First-principles data

Compound  Space group  System  Method  Remark  Result  experiment
B1 vanadium monocarbide  -  -  rev-vdW-DF2  -  density of states within about 0.2 eV of the Fermi level 0.570 states/eV per atom; mean Fermi velocity 4.641 10⁵ m/s  -
RuIrCuPt  P4mm, no. 99  -  DFT-PBE  -  volume 14.0 Å³/atom  -
Na3VO4 (trisodium vanadate)  I-42m, no. 121  (001) in-plane biaxial strain of +0.8%  DFT-PBEsol  -  energy relative to the unstrained cell 0.223 meV/atom; mean in-plane stress, positive in tension 0.401 GPa  -
wolframite-type magnesium tungsten oxide  -  (100) biaxial strain, ε_∥ = +1.6%, ε_⊥ = 0  DFT-PBEsol  without LO-TO splitting  highest zone-center phonon 883 cm-1  unstrained MgWO4 (wolframite, P2/c): highest zone-centre phonon = 916.8 cm⁻¹ (single crystal, Raman scattering)
Ti2Co3Al3  P-4m2, no. 115  -  DFT-PBEsol  -  density of states within about 0.2 eV of the Fermi level 0.983 states/eV per atom  -
Fe5Pd4Pt  P4/mmm, no. 123  -  DFT-PBEsol  -  density 11.28 g/cm³; mean distance to the nearest neighbour 2.647 Å; lattice constant a 2.672 Å; lattice constant c 18.56 Å; mean distance from the Pd site to its first shell of neighbours 2.702 Å  -
Pb2SnTiS6  Pm  -  DFT-r2SCAN  -  density of states within about 0.2 eV of the Fermi level 0.087 states/eV per atom  -
ordered AlTe0.25Se0.5S0.25  P3, no. 143  (0001) in-plane biaxial strain of -1%  PBE+D3(BJ)  -  strain normal to the (0001) plane 0.496 %  -
ordered W0.5Mo0.5S0.5Te1.5  Pmc21, no. 26  (001) biaxial strain, ε_∥ = +3%, ε_⊥ = 0  rev-vdW-DF2  -  hole mass (harmonic mean over directions) 1.368 m_e; energy relative to the unstrained cell 21.64 meV/atom; mean in-plane stress, positive in tension 4.686 GPa  -
Ti2TaCu6Pt3  Pmm2  -  EAM (force field)  doubtful: it relaxed to a cell whose proportions differ from the given one's by over 8%  bulk modulus 149 GPa  -
Nb3AsP2  Cm, no. 8  Cm site ordering, fraction of unlike pairs = 25%  DFT-PBE  -  density of states within about 0.4 eV of the Fermi level 0.278 states/eV per atom  -
chalcopyrite CdSiAs2  I-42d  +4.5% biaxial strain in the (001) plane  PET-OMat-S+D3(BJ) (machine-learned potential)  without LO-TO splitting  highest zone-center phonon 379 cm-1  -
trigonal selenium  -  -  DFT-PBE  doubtful: it relaxed to a cell whose proportions differ from the given one's by over 8%  volume 29.6 Å³/atom  volume = 27.26 Å³/atom (diffraction)
Ga4Se3S  -  sheet  DFT-PBEsol  doubtful  ionization potential 6.02 eV  -
ZrGeO4  I-4m2  at 4 GPa  HSE06@PBE  -  computed smallest direct gap 5.304 eV  -
TiMoN  I-4m2, no. 119  (001) in-plane biaxial strain of -1.6%  PET-OMat-S (machine-learned potential)  -  volume 12.2 Å³/atom  -
Ag2Cu3AuSn2  Pm, no. 6  (001) in-plane biaxial strain of -1%  DFT (LDA)  -  lattice constant a 4.902 Å; lattice constant b 4.413 Å; lattice constant c 5.757 Å; density 11.21 g/cm³; mean distance to the nearest neighbour 2.713 Å; shortest distance from Cu to its first shell of neighbours 2.666 Å  -
hexagonal zinc(II) sulfide  -  -  Stillinger-Weber (force field)  -  elastic constant C44 20.45 GPa  C44 = 28.6 GPa
ordered Ta0.5Nb0.5N  P-6m2, no. 187  -  PET-OMat-S (machine-learned potential)  -  elastic constant C44 194.2 GPa; Poisson's ratio (Hill average) 0.230; longitudinal speed of sound in a polycrystal 7.408 km/s; transverse speed of sound in a polycrystal 4.385 km/s; elastic Debye temperature 649.7 K  -
Ag4Bi  Ccce, no. 68  under 1 GPa pressure  PET-MAD-S 1.6 (machine-learned potential)  -  volume 21.1 Å³/atom  -
RbAuSe  Cmcm  +4.5% shear strain between [001] and [010]  DFT-PBE  -  mean distance to the nearest neighbour 2.801 Å; shortest distance from Rb to its first shell of neighbours 3.506 Å; longest distance from Rb to its first shell of neighbours 4.353 Å  -
PbTe (lead(II) telluride)  Cmcm, no. 63  -  GFN1-xTB (tight binding)  -  energy relative to the rocksalt structure 5.55 meV/atom  -
FeB-type manganese monoboride  Pnma, no. 62  (001) in-plane biaxial strain of +1.5%  DFT-PBEsol  -  longest distance from Mn to its first shell of neighbours 2.185 Å; strain normal to the (001) plane -0.848 %  -
ordered Zr0.5Ti0.5Si  Pmm2, no. 25  -  DFT (LDA)  -  volume 15.5 Å³/atom  -